First-principles data

With a Pourbaix diagram (r2SCAN, with tabulated energies of ions and oxides), we obtain for 6H-silicon carbide in P63mc, hexagonal (pH: 7) a driving force to decompose in water at pH 7 and 1.23 V of 6.40 eV per atom, a share of its atoms other than O and H that dissolve or leave as gas at pH 7 and 1.23 V of 100 % and a volume of the solids with oxygen that it turns into at pH 7 and 1.23 V, over its own of 0.0.